First-principles data

According to GGA-PBE, Ti3BC2 [I4/mmm] (at 16 GPa) has a lattice parameter along the a axis of 3.047 angstrom, a unit-cell edge length c of 12.88 angstrom, a mass per unit volume of 4.957 g/cm^3, a ⟨dNN⟩ of 2.114 angstrom and a mean Ti-site bond distance (CN = 6) of 2.152 angstrom.

At the GGA-PBE level, BiAuCo2 [P21] (at 4 GPa) shows a lattice parameter along the a axis of 4.858 angstrom, a length of lattice vector b of 5.240 angstrom, a unit-cell edge length c of 5.238 angstrom, a mass per unit volume of 13.17 g/cm^3, a ⟨dNN⟩ of 2.516 angstrom and a mean Au-site bond distance (CN = 13) of 2.989 angstrom.

According to PBE+U, K4MgMn3F12 [Im-3m] has a lattice parameter along the a axis of 8.417 angstrom.

At the GGA-PBE level, MnLa3Br3 [Pm-3m] (non-spin-polarized) shows a lattice parameter along the a axis of 6.018 angstrom, a mass per unit volume of 5.420 g/cm^3 and a ⟨dNN⟩ of 3.009 angstrom.

At the GGA-PBEsol level, InSc3YN5 [R3m] shows a lattice parameter along the a axis of 3.254 angstrom, a unit-cell edge length c of 39.36 angstrom, a mass per unit volume of 5.640 g/cm^3, a ⟨dNN⟩ of 2.273 angstrom, a shortest In–neighbor distance in the first coordination shell of 2.303 angstrom and a longest center-to-vertex distance in the In coordination polyhedron of 2.328 angstrom.

At the r²SCAN+D3(BJ) level, Bi2Y2Se3Te3 [Cm] ((100) plane strained biaxially by -3%) shows a lattice parameter along the a axis of 20.74 angstrom, a length of lattice vector b of 4.113 angstrom, a unit-cell edge length c of 7.117 angstrom, a mass per unit volume of 6.692 g/cm^3, a ⟨dNN⟩ of 2.899 angstrom and a shortest Te–neighbor distance in the first coordination shell of 2.958 angstrom.

According to GGA-PBEsol, Hf2Nb2VC5 [R3m] (at 4.5 GPa) has a lattice parameter along the a axis of 3.139 angstrom, a unit-cell edge length c of 38.15 angstrom, a mass per unit volume of 10.01 g/cm^3, a ⟨dNN⟩ of 2.198 angstrom, a shortest V–neighbor distance in the first coordination shell of 2.122 angstrom and a longest center-to-vertex distance in the V coordination polyhedron of 2.140 angstrom.

According to GGA-PBEsol, Li2NiAlO4 [C2/m] (-1.5% biaxial strain in the (001) plane) has a lattice parameter along the a axis of 9.475 angstrom, a length of lattice vector b of 2.800 angstrom, a unit-cell edge length c of 4.892 angstrom, a mass per unit volume of 4.245 g/cm^3, a ⟨dNN⟩ of 1.946 angstrom and a shortest Ni–neighbor distance in the first coordination shell of 1.945 angstrom.

According to r²SCAN, Ga7Te10 [R32] (at 2 GPa) has a lattice parameter along the a axis of 14.17 angstrom, a unit-cell edge length c of 17.71 angstrom, a mass per unit volume of 5.712 g/cm^3, a ⟨dNN⟩ of 2.583 angstrom, a shortest Te–neighbor distance in the first coordination shell of 2.553 angstrom and a longest center-to-vertex distance in the Te coordination polyhedron of 2.662 angstrom. Experiment gives Ga7Te10 (R32) at ambient pressure a = 14.323, c = 17.855 Å (diffraction).

According to GGA-PBE, a 2D slab of SnHfSeS3 has a lattice parameter along the a axis of 7.390 angstrom, a length of lattice vector b of 13.05 angstrom, a ⟨dNN⟩ of 2.584 angstrom, a vertical height h between the lowest and highest atoms of 3.272 angstrom, a shortest Sn–neighbor distance in the first coordination shell of 2.581 angstrom and a longest center-to-vertex distance in the Sn coordination polyhedron of 2.683 angstrom.

At the GGA-PBE level, TiO2 [P6222] (at 6 GPa) shows a lattice parameter along the a axis of 5.570 angstrom, a unit-cell edge length c of 6.263 angstrom, a mass per unit volume of 2.364 g/cm^3, a ⟨dNN⟩ of 1.795 angstrom and a mean Ti-site bond distance (CN = 4) of 1.795 angstrom. In experiments on TiO2 (phase not stated) at ambient pressure, the density is 4.26 g/cm³.

According to GGA-PBE, TaLuLa2O7 [Cmmm] has a lattice parameter along the a axis of 7.497 angstrom, a length of lattice vector b of 11.03 angstrom, a unit-cell edge length c of 3.914 angstrom, a mass per unit volume of 7.650 g/cm^3 and a ⟨dNN⟩ of 2.159 angstrom.

According to GGA-PBEsol, Y2InGaO6 [P-6m2] has a lattice parameter along the a axis of 3.590 angstrom, a unit-cell edge length c of 11.81 angstrom, a mass per unit volume of 5.776 g/cm^3, a ⟨dNN⟩ of 2.059 angstrom, a shortest Ga–neighbor distance in the first coordination shell of 1.857 angstrom and a longest center-to-vertex distance in the Ga coordination polyhedron of 2.073 angstrom.

At the rVV10 level, SnGeTe2 [Pmn21] ((010) plane strained biaxially by -0.8%) shows a lattice parameter along the a axis of 4.361 angstrom, a length of lattice vector b of 12.29 angstrom, a unit-cell edge length c of 4.715 angstrom, a mass per unit volume of 5.866 g/cm^3, a ⟨dNN⟩ of 2.917 angstrom and a shortest Te–neighbor distance in the first coordination shell of 2.810 angstrom.

According to GGA-PBEsol, TiZrHf2O8 [Pmm2] has a lattice parameter along the a axis of 3.520 angstrom, a length of lattice vector b of 7.064 angstrom, a unit-cell edge length c of 5.163 angstrom, a mass per unit volume of 8.072 g/cm^3, a ⟨dNN⟩ of 1.997 angstrom and a shortest O–neighbor distance in the first coordination shell of 1.924 angstrom.

At the PBE+D3(BJ) level, α-SnO [P4/nmm] (-1.6% biaxial strain in the (001) plane) shows a lattice parameter along the a axis of 3.776 angstrom, a unit-cell edge length c of 4.793 angstrom, a mass per unit volume of 6.546 g/cm^3, a ⟨dNN⟩ of 2.228 angstrom, a shortest Sn–neighbor distance in the first coordination shell of 2.228 angstrom and a longest center-to-vertex distance in the Sn coordination polyhedron of 2.228 angstrom. Experiment gives unstrained SnO (romarchite, P4/nmm) a = 3.79, c = 4.83 Å. Experiment gives unstrained SnO (tetragonal, P4/nmm) a density of 6.446 g/cm³.